First-principles data

* Na$_{2}$ThP$_{2}$ (space group P$\bar{3}$m1), +4.5% [0001] uniaxial strain, lateral dimensions fixed: PBEsol static dielectric constant 22.6
* SrZrF$_{6}$ (space group Cmme): r2SCAN static dielectric constant 10.6
* MgZn$_{4}$S$_{4}$Se (space group Imm2): PBEsol static dielectric constant 8.8
* Cd$_{2}$Mg$_{2}$STe$_{3}$ (space group Amm2): PBEsol (remark: doubtful) static dielectric constant 9.6
* Al3BN4 (space group P-43m), at 4.5 GPa: PBEsol static dielectric constant 9.6
* LuTaO$_{4}$ (space group Cmc2$_{1}$), lattice fixed to that of LaTaO$_{4}$: PBEsol static dielectric constant 34.4; vs measured: unstrained LuTaO4 (M'-type fergusonite, P2/a, P2/c): static permittivity 16.2 (ceramic, 300 K, infrared reflectivity fit)
* Mg$_{2}$SiO$_{4}$ (space group P$\bar{3}$m1): r²SCAN+D3(BJ) static dielectric constant 7.2; vs measured: Mg2SiO4 (forsterite, Pnma): static permittivity 6.3 (at 1 MHz)
* zinc blende CdS (space group F$\bar{4}$3m), uniaxially strained by +0.8% along [111]: r2SCAN static dielectric constant 9.1; vs measured: unstrained CdS (wurtzite, P63mc): static permittivity 8.7 (298 K, clamped)